DFT results

DFT (r2SCAN) predicts that AlIn3N3P (P3m1) has an atomic volume of 17 Å^3/atom. optB88-vdW gives AuPt2 (I4/mmm) a N(E) within ~0.2 eV of EF of 1.339 states/eV per atom and an average band velocity magnitude at EF of 3.371 10⁵ m/s. hybrid DFT (HSE06) predicts that NaCu2PSe3S (Cm) has a theoretical bandgap energy of 2.2 eV. LAK gives α-germanium monosulfide (+3% shear, axes [010] and [100]) a theoretical bandgap energy of 1.5 eV. In experiments on unstrained GeS (Pnma), the band gap is 1.59 eV (single crystal, room-temperature absorption). DFT (PBEsol) gives chromium dioxide (Pa-3) a magnetization M of 0.7 μB/atom. When CrO2 (rutile, P42/mnm) is measured, the saturation moment per atom is 0.67 μB (magnetization). DFT (r2SCAN) gives Au4KRbP2 (I-4) a hole eff. mass (directional harmonic avg.) of 0.284 m₀. hybrid DFT (HSE06) predicts that CdLiCsTe2 (I-4m2) has a theoretical Eg^dir of 2.377 eV. DFT (PBEsol) gives CaCdSe2 (R-3m) an atomic volume of 24 Å^3/atom. MACE-MPA-0 (machine-learned potential) gives Zn3ZrY2 (C2/m) an atomic volume of 21 Å^3/atom. DFT (PBEsol) gives InGa4PBi4 (R3m) a N(E) within ~0.2 eV of EF of 0.142 states/eV per atom. DFT (PBEsol) predicts that AlGa3AsSb3 (P3m1) has a bulk modulus B0 of 55 GPa. rSCAN predicts that Zn7Mo (Fm-3m) has a N(E) within ~0.2 eV of EF of 0.275 states/eV per atom. DFT (PBEsol) gives barium digermanide (P-3m1) (remark: without LO-TO splitting) an ω_max(Γ) of 213 cm-1. DFT (LDA) gives HfZr2Zn3 (P4/mmm) an atomic volume of 17 Å^3/atom. vdW-DF3-opt1 predicts that YFCl2 (P6_3/mmc) has a lowest optical phonon frequency at Γ (imaginary shown as negative) of 25.92 cm-1. PET-OMat-S (machine-learned potential) gives Au3Ru (Pm-3m) a formation enthalpy of 0.4 eV/atom. DFT (r2SCAN) predicts that HfBa2Se4 (I4/mmm) (ε_biax = +1.5% in the (001) plane, all other strains zero) (remark: without LO-TO splitting) has an ω_max(Γ) of 209 cm-1. DFT (PBEsol) predicts that CoNi2Si3P6 (C2) has an atomic volume of 16 Å^3/atom. rVV10 gives LiGaSSe (Cm) a hole eff. mass (directional harmonic avg.) of 0.560 m₀. DFT (PBEsol) predicts that 2H-CuScO2 (P6_3/mmc) (-1% strain applied along the [0001] axis) (remark: without LO-TO splitting) has an ω_max(Γ) of 755 cm-1. hybrid DFT (HSE06) predicts that Cu2MgSiSe4 (I-42m) has a theoretical bandgap energy of 2.0 eV. DFT (r2SCAN) gives digallium pentatelluride (I4/m) a ⟨ε∞⟩ of 12.07 and a directionally averaged long-wavelength refractive index of 3.474. SevenNet-l3i5 (machine-learned potential) predicts that BiIn2LaTe4 (P2/m) ((001)-plane biaxial strain: +2.4%) has an E_strained − E_unstrained of 3.937 meV/atom and a mean in-plane stress (negative in compression) of 0.690 GPa. DFT (PBEsol) predicts that SrPdAs (Cmcm) has a highest Gamma-point phonon wavenumber of the calculated cell of 230.3 cm-1. DFT (PBEsol) gives Pd3MoSe8 (R-3) a polycrystalline P-wave velocity of 4.626 km s⁻¹, a transverse elastic wave velocity in the polycrystal of 2.287 km s⁻¹ and a Debye temperature from elastic constants of 285.9 K. PET-OMat-S (machine-learned potential) predicts that Ga3AlPAs3 (Pmm2) (+1.5% uniaxial strain along [010]) has an atomic volume of 23 Å^3/atom. DFT (r2SCAN) gives In2BaSb (P4mm) a unit-cell edge length a of 4.594 Å, a cell length c of 6.444 Å, a density ρ of 5.967 g/cm3 and a ⟨dNN⟩ of 3.227 Å. HSE03 gives La6Sb3Se2S (C2/m) an atomic volume of 31 Å^3/atom. GFN1-xTB (tight binding) gives ordered Sn0.6Si0.4 (I4_1/amd) a lowest optical phonon frequency at Γ (imaginary shown as negative) of 19.18 cm-1. DFT (r2SCAN) gives L21 InPd2Gd (ε_biax = +2% in the (001) plane, all other strains zero) a magnetization M of 1.8 μB/atom. PBEsol+U predicts that BiRuLaO6 (P312) has a maximum site-projected spin moment of 1.491 μB. DD-r²SCANH predicts that SrCu2O4 (Pmna) has a theoretical bandgap energy of 2.6 eV.